cubic yttrium oxide by r²SCAN+rVV10 -> cell volume per atom 15 Å3/atom [lab value: volume = 14.81 Å³/atom (diffraction)]
Ba3Ta2Se9 [P21/c] by PBEsol -> cell volume per atom 28 Å3/atom [lab value: volume = 28.37 Å³/atom (273 K, diffraction)]
TbB2 [P6/mmm] by r2SCAN -> cell volume per atom 12 Å3/atom [lab value: volume = 12.20 Å³/atom (diffraction)]
CsCl-type CdTm by SCAN -> cell volume per atom 24 Å3/atom [lab value: volume = 24.21 Å³/atom (diffraction)]
PrPt [Pnma] by revPBE -> cell volume per atom 25 Å3/atom
tetraberyllium boride [P4/nmm] by optB88-vdW -> cell volume per atom 8 Å3/atom [lab value: volume = 8.00 Å³/atom (diffraction)]
Sn3Sc5 [P63/mcm] by PET-OMATPES (a learned potential that was trained on r²SCAN), at its own relaxed structure and not DFT's -> cell volume per atom 23 Å3/atom [lab value: volume = 22.85 Å³/atom (diffraction)]
wurtzite-stannite Cu2CdGeS4 [Pmn21] by PBEsol -> cell volume per atom 19 Å3/atom [lab value: volume = 19.85 Å³/atom (diffraction)]